Al2Au2S3Se in C2 / HSE / theoretical band gap: 2.73 eV
FNPbSnSr6 in F-43m / HSE / theoretical band gap: 0.35 eV
Pt2CoAl3 in P4/mmm / HISS / theoretical band gap: 0.00 eV
ordered In0.5Al0.5N in Pmn2_1, -0.8% axial strain in the [010] direction / optB86b-vdW / theoretical band gap: 1.14 eV; vs measured: In0.5Al0.5N (alloy, wurtzite, P63mc): optical gap 2.56 eV (film, sputtered on sapphire, degenerate n-type 10^20-10^21 cm-3, Burstein-Moss shifted)
Br in Fmmm, at a pressure of 2 GPa / r²SCAN / theoretical band gap: 0.00 eV
MoPdW2 in P4/mmm / HSE / theoretical band gap: 0.00 eV
AlGaInP3 in C222_1 / DD-PBE0+SOC / theoretical band gap: 2.18 eV
Cd5HfMgO8 in Immm / r²SCAN / theoretical band gap: 1.00 eV
K2O4RbRe in I-4 / HSE / theoretical band gap: 3.47 eV
Co2P2Y in Fmmm / HSE / theoretical band gap: 0.00 eV
I4MgV in R-3m, +3.6% strain along [11-20], no Poisson relaxation / HSE06+D3(BJ) (remark: doubtful: the k-points may have missed a band edge, or a crossing of bands) / theoretical band gap: 3.54 eV
Ag3Al3Ti2 in Pm / AM05 / theoretical band gap: 0.00 eV
AuClI2Na4 in P2/m / DD-r2SCANH / theoretical band gap: 3.92 eV
Pt3Rh in Pm-3m / SCAN+rVV10 / theoretical band gap: 0.00 eV
YAgSn2S4 in P2/m, -1% uniaxial strain along [001] / GGA-PBEsol / theoretical band gap: 0.33 eV
AlV6Zn in Amm2, in the V6AlSn lattice / HSE / theoretical band gap: 0.00 eV
Mo2S2SeTe in P3m1 / optB88-vdW / theoretical band gap: 0.00 eV
AlLa in I4/mmm / HSE / theoretical band gap: 0.00 eV; vs measured: AlLa (Cmcm): band gap 0 eV (a metal, no gap)
C4HfSiTi2 in P3m1 / GGA-PBEsol / theoretical band gap: 0.58 eV
Ag2ZnTiS4 in I-4 / MS0 / theoretical band gap: 1.32 eV
YGe3 in Cmcm, +2% uniaxial strain along [010], other dimensions held / optB86b-vdW / theoretical band gap: 0.00 eV
CdPb2SSe2 in P-3m1 / GGA-PBEsol / theoretical band gap: 0.43 eV
Ga4PSb3 in R3m, on the lattice of Ga4PAs3 / EV93 / theoretical band gap: 0.00 eV
AuNiTi2 in P4mm, +1.2% biaxial strain parallel to (100) / HSEsol / theoretical band gap: 0.00 eV
ordered Ti3Te1.5Se0.5 in Amm2 / rMS-RPBEl / theoretical band gap: 0.00 eV
Ba3Bi2O5Se in P4/mmm / B1WC / theoretical band gap: 0.72 eV
CaGeSe4Zn in I-4 / HSE / theoretical band gap: 2.88 eV
ordered Mg0.75Zn0.25O in P-6m2 / LAK / theoretical band gap: 3.19 eV
HfS in I4_1md, -1% biaxial strain parallel to (001) / HISS / theoretical band gap: 0.33 eV
CoAs2 in P21/c / HSE / theoretical band gap: 0.24 eV; vs measured: band gap 0.35 eV (thermal gap, approximate)
wurtzite CdS in P63mc, +0.5% biaxial strain in the (11-20) plane / PBEsol+D3(BJ)+SOC / theoretical band gap: 0.96 eV; vs measured: unstrained CdS (wurtzite, P63mc): band gap 2.5 eV
CaLaNi in I4mm / r²SCAN / theoretical band gap: 0.00 eV